DFT results

[HISS] V5Ni (No. 10): lowest optical-branch frequency at the BZ center (negative for an imaginary mode) = 158.7 cm⁻¹
[DFT (LDA)] indium oxide (No. 194), pressure: 6 GPa: mean atomic volume = 12.6 Å³ per atom [lab value: In2O3 (R-3c) at ambient pressure: volume 12.61 Å³/atom (diffraction)]
[PET-OMat-S (machine-learned potential)] BaAu2Bi2 (No. 11), cell parameters taken from BaAu2Sb2 (remark: without LO-TO splitting): highest optical phonon frequency at Γ = 139 cm⁻¹
[r2SCAN+SOC] CaPtAsN (No. 129): DOS within ~0.2 eV of EF = 0.422 states/eV per atom